Within PET-OMAD-S (machine-learned potential), Mo₃W₂HfN₆ (P3̄m1) is found to have an atomic volume of 10.1 Å^3/atom.

CdI2-type hafnium(IV) sulfide (-1.5% biaxial strain in the (0001) plane) was studied in PBE+D3(BJ), where its lattice strain Δd/d0 of the (0001) planes equals 0.531 %.

WSeTe (P6̄m2) was studied in r²SCAN+D3(BJ), where its atomic volume equals 22.9 Å^3/atom.

WTi3Te8 (P-6m2) was studied in rVV10, where its E_f equals -0.39 eV/atom.

In7P6As (R3m) was studied in PET-OMat-S (machine-learned potential), where its elastic stiffness coefficient c44 equals 26.18 GPa, its Poisson's ratio νH in the Hill approximation equals 0.275, its calculated Vickers hardness (empirical relation) equals 4.525 GPa, its longitudinal wave speed cL in a polycrystal equals 4.537 km s⁻¹, its speed of sound (shear waves, polycrystal) equals 2.526 km s⁻¹ and its Debye temperature (elastic) equals 279.6 K.

Within PET-OMAD-S (machine-learned potential), Ti₇ZrSi₈ (Pmmm) is found to have a lowest q = 0 optical phonon frequency ν_opt (minus sign if imaginary) of 46.24 cm⁻¹.

Within DFT (PBEsol), Ni₄HfCaSi₄ (C2/m) is found to have an a-axis length of 10.24 Å, a cell parameter along the b axis of 3.832 Å, a cell length c of 7.671 Å, a mass density of 6.728 g/cm3, an average nearest-neighbor distance ⟨dNN⟩ of 2.377 Å and a conventional unit-cell parameter β of 111.9 °.

YScTi2O7 (C2) (+2% uniaxial strain along [100]) was studied in DFT (PBE), where its calculated lowest direct band-gap energy E_dir equals 3.917 eV.

Within MEAM (force field), Co (Fm-3m) is found to have a polycrystalline shear modulus in the Voigt-Reuss-Hill approximation of 88.48 GPa, a modulus of elasticity (Hill average) of 230.6 GPa, an elastic stiffness coefficient c11 of 279.9 GPa, an elastic stiffness coefficient c12 of 152.3 GPa and an elastic stiffness coefficient c44 of 110.2 GPa. Experiment gives Co (Fm-3m) a Young's modulus of 199.7 GPa (β (fcc), 298 K), a C11 of 225 GPa (298 K), a C12 of 160 GPa (298 K) and a C44 of 92 GPa (298 K). Experiment gives Co (P63/mmc) a shear modulus of 75 GPa.

Within DFT (PBEsol), VMo2N3 (P-6m2) (+2.4% biaxial strain in the (11-20) plane) is found to have an a-axis length of 2.838 Å, a cell length c of 16.95 Å, a mass density of 8.164 g/cm3, an average nearest-neighbor distance ⟨dNN⟩ of 2.133 Å, a distance from molybdenum to the closest atom in its first coordination shell of 2.167 Å and a distance from molybdenum to the furthest atom in its first coordination sphere of 2.197 Å.

Zn₂Co₃Fe₃C₂ (P4mm) (+2% biaxial strain in the (001) plane) was studied in DFT (PBEsol), where its calculated E_gap equals 0.00 eV.

Ga2SeS (R3m) (at 3 GPa) was studied in HSE06@PBE, where its calculated lowest direct band-gap energy E_dir equals 1.926 eV.

Ga₄N₂PAs (I4̄2m) (+1% biaxial strain in the (110) plane) was studied in r2SCAN meta-GGA, where its lattice strain Δd/d0 of the (110) planes equals -0.540 %.

Within rev-vdW-DF2, TaMoSe2Te2 (P3m1) is found to have an atomic volume of 23.7 Å^3/atom.

Within DFT (PBE), Ta₂LuYO₈ (C2) (-1.2% biaxial strain in the (001) plane) is found to have a hole effective mass (harmonic mean over directions) of 1.831 m₀, a strain energy per atom of 2.862 meV/atom and a mean biaxial stress (tension positive) of -2.884 GPa.

Ni₆Pt₃Pr₂ (R3̄c) was studied in DFT (PBE), where its E_f equals -0.32 eV/atom.